Simulation summary

| crystal | symmetry | functional | remark | result | experiment |
|---|---|---|---|---|---|
| CdMnSe2 | Pm | r²SCAN | doubtful | reciprocal of the direction-averaged inverse hole effective mass 0.433 m0 | - |
| Na3As-type sodium antimonide | - | GGA-PBEsol | - | unit-cell edge length a 5.311 Å; unit-cell edge length c 9.444 Å; density 2.746 g/cm3; mean distance to the closest neighbouring atom 3.104 Å | a = 5.366 Å, density = 2.67 g/cm³ (hexagonal, calculated from crystal structure) |